First-principles data

At the PBE+U level, Na2Y2V3O10 in I4/mmm shows a cell length a of 3.862 angstrom and a c of 27.31 angstrom.
At the DFT (PBEsol) level, Ba2LaAg5S6 in C2/m shows a cell length a of 13.78 angstrom, a cell parameter along the b axis of 4.224 angstrom, a c of 11.03 angstrom, a volumetric mass density of 5.939 g/cm^3, a mean NN distance of 2.606 angstrom and a conventional unit cell angle β of 93.87 deg. In experiments on it, a = 13.909, b = 4.229, c = 11.213 Å (single crystal, 115 K, single-crystal X-ray diffraction, on the paper's own axes).
According to DFT (r2SCAN), ordered TiVSi1.5Ge0.5 in Pm has a cell length a of 4.907 angstrom, a cell parameter along the b axis of 3.641 angstrom, a c of 6.358 angstrom, a volumetric mass density of 5.184 g/cm^3, a mean NN distance of 2.459 angstrom and a conventional unit cell angle β of 91.42 deg.
According to DFT (PBE), Mg2TiGeO6 in R3 (-0.8% biaxial strain in the (0001) plane) has a cell length a of 5.022 angstrom, a c of 13.99 angstrom, a volumetric mass density of 4.322 g/cm^3, a mean NN distance of 1.910 angstrom, a minimum distance from Ge to its nearest neighbors of 1.861 angstrom and a largest Ge–ligand distance in the first coordination shell of 2.016 angstrom.
According to DFT (PBEsol), Ba2FeMoO6 in P4/mmm has a cell length a of 3.964 angstrom, a c of 8.253 angstrom, a volumetric mass density of 6.689 g/cm^3 and a mean NN distance of 2.110 angstrom.
According to DFT (PBEsol), Ge5SiN8 in Pm has a cell length a of 7.973 angstrom, a cell parameter along the b axis of 3.054 angstrom, a c of 7.989 angstrom, a volumetric mass density of 4.955 g/cm^3, a mean NN distance of 1.807 angstrom and a conventional unit cell angle β of 119.9 deg.
According to rev-vdW-DF2, ordered Sn0.5Ge0.5Se0.75Te0.25 in Pm has a cell length a of 4.623 angstrom, a cell parameter along the b axis of 4.079 angstrom, a c of 11.32 angstrom, a volumetric mass density of 5.816 g/cm^3, a mean NN distance of 2.687 angstrom and a conventional unit cell angle β of 90.64 deg.
According to DFT (PBE), ordered Mg0.5Zn0.5O in P-6m2 has a cell length a of 3.511 angstrom, a c of 4.346 angstrom, a volumetric mass density of 4.356 g/cm^3 and a mean NN distance of 2.027 angstrom.
According to DFT (PBE), NdLa in R-3m (+0.75% biaxial strain in the (0001) plane) has a cell length a of 3.709 angstrom, a c of 18.10 angstrom, a volumetric mass density of 6.540 g/cm^3, a mean NN distance of 3.699 angstrom, a minimum distance from La to its nearest neighbors of 3.699 angstrom and a largest La–ligand distance in the first coordination shell of 3.709 angstrom.
At the DFT (r2SCAN) level, IrWO5 in Amm2 (-0.8% biaxial strain in the (001) plane) shows a cell length a of 3.750 angstrom, a cell parameter along the b axis of 3.899 angstrom, a c of 12.44 angstrom, a volumetric mass density of 8.331 g/cm^3, a mean NN distance of 1.884 angstrom and a minimum distance from O to its nearest neighbors of 1.788 angstrom.
According to DFT (PBEsol), ordered Sc0.6Ga0.2Al0.2N in Cm has a cell length a of 10.22 angstrom, a cell parameter along the b axis of 3.087 angstrom, a c of 7.504 angstrom, a volumetric mass density of 4.863 g/cm^3, a mean NN distance of 2.122 angstrom and a conventional unit cell angle β of 119.5 deg.
At the DFT (PBE) level, TmNiGe3 in Cmmm shows a cell length a of 4.075 angstrom, a cell parameter along the b axis of 21.64 angstrom and a c of 4.064 angstrom.